Simulation summary

Q: What does r2SCAN meta-GGA give for ThGaAl (P-6m2)?
A: The K0 is 97 GPa.

In the lab, InSe (R3m) shows a band gap of 1.25 eV (γ, single crystal, 298 K, PL peak energy, exfoliated multilayer flake about 20 nm thick, photoluminescence).
Task: estimate the HSE06 hybrid DFT result for γ-InSe (R3m).
Answer: calculated band gap 1.15 eV

When TiS2 (P-3m1) is measured, the formation enthalpy is -400.8 kJ/mol (298.15 K).
Q: What does DFT (PBE) give for TiS2 (Pnma)?
A: The formation energy is -1.19 eV/atom.

Task: estimate the DFT (PBEsol) result for Fe3Co4NiGa2 (R-3m).
Answer: largest atomic magnetic moment 2.73 μB, net magnetization 1.44 T, magnitude of the spin polarisation P at the Fermi energy 43 % and energy gain of the FM state over the most stable alternative spin configuration 32 meV per magnetic atom

Q: What does r2SCAN meta-GGA give for GdZnAl (P63mc)?
A: The K0 is 73 GPa.

Task: estimate the r2SCAN meta-GGA result for KFeSe2 (Pna21).
Answer: formation energy -0.86 eV/atom

Q: What does r2SCAN meta-GGA give for LuMn4Si2 (P42/mnm)?
A: The largest atomic magnetic moment is 3.28 μB, the net magnetization is 0.00 T, the magnitude of the spin polarisation P at the Fermi energy is 0.0 % and the energy gain of the FM state over the most stable alternative spin configuration is -214 meV per magnetic atom.

Measurements on AgRuF7 (P21/c) find a volume of 14.41 Å³/atom (diffraction).
Q: What does r2SCAN+rVV10 give for AgRuF7 (P21)?
A: The mean atomic volume is 13.8 Å3/atom.

When CsSb (P212121) is measured, the band gap is 0.8 eV.
Q: What does HSE06 hybrid DFT give for CsSb (P21/c)?
A: The calculated band gap is 1.11 eV.

Task: estimate the r2SCAN+rVV10 result for La3SbTe3 (R3c).
Answer: magnetization M 0.00 μB/atom

Task: estimate the DFT (PBE) result for Rb2CuMnCl6 (I4/mmm).
Answer: density 3.14 g/cm^3 and crystal binding energy relative to isolated atoms 3.10 eV/atom

Q: What does HSE06 hybrid DFT give for SrAl2Se4 (Ama2)?
A: The calculated band gap is 3.87 eV.